DFT results

Task: estimate the LDA result for a (001)-oriented LaBi2Sb2 surface (Cmcm) (9.5 Å thick film).
Answer: surface energy 0.52 J/m2

Q: What does MACE-MPA-0 (machine-learned potential) give for Ag5Pd3Al (Imm2)?
A: The volume is 16.6 Å³/atom.

Task: estimate the v2-sregTM result for a (100)-oriented Ti2Mo6Al surface (C2/m) (12.1 Å thick film).
Answer: work function 3.62 eV

Q: What does r2SCAN give for a (010)-oriented LaYIrGa surface (Amm2) (4.2 Å thick film)?
A: The surface energy is 0.86 J/m2.

Q: What does HSE06 give for Hg substituting for Zn (site 3 of 3) in SrCa2Zn9 (C2/m) (1 in 27)?
A: The substitution energy is -0.25 eV.

When bulk BiCuOS0.5Se0.5 (alloy, P4/nmm) is measured, the band gap is 0.89 eV (infrared diffuse reflectance).
Task: estimate the rVV10 result for a two-dimensional (2D) nanosheet of Cu2Bi2O2SSe (P4mm) (number of layers: 1).
Answer: calculated band gap 0.00 eV

Q: What does PBEsol give for a (100)-oriented CdHgZnS3 surface (P21) (6.0 Å thick film)?
A: The electron affinity is 4.01 eV.

Task: estimate the r2SCAN result for a neutral Zn-on-Cd antisite in MgCdZn2Se4 (Pmm2) (32-atom cell, from the pure elements).
Answer: formation energy -0.14 eV

Task: estimate the r2SCAN result for a (110)-oriented Sc4TiIr5 surface (P4/mmm) (8.7 Å thick film).
Answer: work function 4.24 eV

Task: estimate the ωB97X result for Te3Se4 (C2/m) (remark: doubtful).
Answer: calculated widest gap near the Fermi level 4.405 eV and calculated gap between filled and empty levels 4.405 eV

Task: estimate the LDA result for Ca2In4O7N (P1) (far pair).
Answer: calculated widest gap near the Fermi level 0.839 eV and calculated gap between filled and empty levels 0.000 eV

Task: estimate the PBEsol+DMFT result for a (110)-oriented CrFeSb4 surface (P2/m) (8.3 Å thick film).
Answer: largest lasting moment of a d shell in the paramagnet 3.991 μB and largest instantaneous moment of a d shell 4.122 μB

Task: estimate the TASK result for Co3Zn2Ge2 (R-3m).
Answer: density of states within about 0.2 eV of the Fermi level 0.618 states/eV per atom

Q: What does PBEsol give for Ca2Zn3 (P4/mbm) (remark: doubtful)?
A: The density of states within about 0.2 eV of the Fermi level is 0.677 states/eV per atom.

Task: estimate the TM result for FePt6Cu (Fm-3m) (remark: not the ground state).
Answer: density of states within about 0.4 eV of the Fermi level 0.902 states/eV per atom, spin polarisation near the Fermi level -12.86 % and largest spin moment on one atom 3.265 μB

Q: What does r2SCAN+D3(BJ) give for In2GaP2Sb (Imm2)?
A: The formation energy is -0.32 eV/atom.

Q: What does r2SCAN give for Hg on the In site (6-fold site) in MgSnIn4S8 (R3m) (substituted fraction x = 1/8)?
A: The substitution energy is 1.27 eV.

Q: What does r2SCAN give for a (11-20)-oriented Mg2Zn3Se4Te surface (R3m) (4.1 Å thick film)?
A: The ionization energy is 6.07 eV.

Task: estimate the LDA result for a (010)-oriented Pd5Se surface (C2/m) (6.5 Å thick film) (remark: doubtful: it includes the strain energy of another functional's geometry).
Answer: surface energy 1.53 J/m2

Task: estimate the HSE06 result for Sc2TiNi9 (P4/mmm).
Answer: density of states within about 0.4 eV of the Fermi level 0.566 states/eV per atom

Q: What does HSE06 give for a neutral Zn vacancy (site 2 of 4) in HfZr3Zn8 (P3m1) (36-atom cell)?
A: The density of states within about 0.4 eV of the Fermi level is 0.744 states/eV per atom.

Q: What does rMS-RPBEl give for a (001)-oriented film of Zr3NbBi (thickness: approx. 11 Å, indexing: ordered cell, substitution: Sn for outermost Bi)?
A: The work function is 4.21 eV.

Task: estimate the HSE12 result for Rb2ZrCl4Br2 (I4/m) (remark: doubtful).
Answer: mean electron effective mass 2.19 m_e

Task: estimate the MACE-MPA-0 (machine-learned potential) result for a neutral vacant O site (10-fold site) in SrPuO4 (R-3m) (24-atom supercell, elemental reference states).
Answer: formation energy -0.39 eV